DFT (r2SCAN) predicts that monoclinic sodium carbodiimide in C2/m, No. 12 has a cell volume per atom of 12.8 A^3/atom.

DFT (r2SCAN) predicts that orthorhombic CoRhGe in Pnma, No. 62 has a cell volume per atom of 13.0 A^3/atom.

DFT (r2SCAN) gives triclinic NaReSiO6 in P-1, No. 2 a cell volume per atom of 15.4 A^3/atom.

DFT (r2SCAN) predicts that orthorhombic Ir3Cu5 in Cmmm, No. 65 has a cell volume per atom of 12.7 A^3/atom.

DFT (r2SCAN) predicts that triclinic CsRuClO6 in P-1, No. 2 has a cell volume per atom of 21.7 A^3/atom.

As measured, Bi2Te2S (R-3m) has a volume of 32.48 Å³/atom (diffraction). r2SCAN+rVV10 predicts that tetradymite (Bi2Te2S) in R-3m (no spin) has a cell volume per atom of 31.9 A^3/atom.

r2SCAN+rVV10 gives monoclinic GeAs2Se5 in P21/c, No. 14 a cell volume per atom of 27.4 A^3/atom.

DFT (r2SCAN) gives cubic Li3La3As4 in I-43d, No. 220 a cell volume per atom of 21.8 A^3/atom.

r2SCAN+U gives tetragonal cupric ferrite in P4122, No. 91 a cell volume per atom of 10.6 A^3/atom.

r2SCAN+rVV10 gives rhombohedral BiCrBPTe6 in R3, No. 146 a cell volume per atom of 29.1 A^3/atom.

Measurements on Na2MgPb (P63/mmc) find a volume of 28.75 Å³/atom (293 K, diffraction). DFT (r2SCAN) gives orthorhombic Na2MgPb in Cmcm, No. 63 a cell volume per atom of 30.1 A^3/atom.

DFT (r2SCAN) predicts that triclinic Ti5Nb2Mn9Zn2 in P1, No. 1 has a cell volume per atom of 14.9 A^3/atom.